DFT results

formula	symmetry	system	method	remark	result	experiment
rhombohedral CrPI	R3m	2D slab, 2 layers thick	DFT (LDA)	-	net magnetization 0.67 μB per atom	-
orthorhombic Li₂AgCl₃(010)	Immm	7.9 Å slab	hybrid DFT (HSE06)	-	CBM depth below vacuum 2.16 eV	-
WVS4	P-6m2	-	vdW-DF-C09	-	DOS within ~0.4 eV of EF 0.334 states/eV per atom; spin polarization P close to the Fermi level -13.77 %; maximum local spin moment 0.551 Bohr magnetons	-
trigonal CaZn₂AsSb(112̄0)	P3m1	8.5 Å slab	DFT (PBEsol)	-	mean nearest-neighbour (NN) spacing 2.607 Å; film thickness (nucleus to nucleus) 7.216 Å; smallest interatomic separation 2.460 Å	-
orthorhombic Ti₂Ni₂SnSi	Pmn2₁	-	revPBE	-	DOS within ~0.4 eV of EF 0.616 states/eV per atom	-
InGaN2	P3m1	neutral Ga-on-In antisite, 36-atom cell	HSE06@PBE	-	calculated largest gap near EF 1.433 eV; calculated E_LUMO − E_HOMO 1.433 eV	In0.5Ga0.5N (alloy, wurtzite, P63mc): band gap 1.75 eV (film, 295 K, optical absorption)
HgP4	P21/c	neutral P-on-Hg antisite, 40-atom cell, P-rich	r²SCAN+D3(BJ)-ATM	doubtful: it includes the strain energy of another functional's geometry	defect formation enthalpy ΔHf 1.88 eV	-
monoclinic AlGa₄AsSb₄	Cm	-	DFT (r2SCAN)	-	ρ_calc 5.201 g cm⁻³; mean nearest-neighbour (NN) spacing 2.583 Å; unit-cell parameter a 14.18 Å; lattice parameter b 4.286 Å; unit cell dimension c 10.48 Å; β (conventional cell) 119.5 °	-
monoclinic ordered Hf₀.₅Zr₀.₅Cl₄	P2	-	PET-OMat-S+D3(BJ) (machine-learned potential)	-	volume per atom 27.5 Å^3/atom	-
rhombohedral SnBiSbTe₄	R3m	2D slab, 2 layers thick	DFT (LDA)	doubtful	ionization potential (IP) 5.09 eV	-
monoclinic KLiNb₂O₆	C2	Zr substitutional on Nb (site 1 of 2), 1/6 substitution	HSE06@PBE	-	calculated largest gap near EF 2.902 eV; calculated E_LUMO − E_HOMO 2.660 eV; net spin magnetic moment per cell 1 Bohr magnetons; maximum local spin moment 0.292 Bohr magnetons	-
monoclinic ordered Sc₀.₂₅Al₀.₇₅N(010)	Cm	8.1 Å slab	DFT (PBE)	-	E_surf 1.69 J m⁻²	-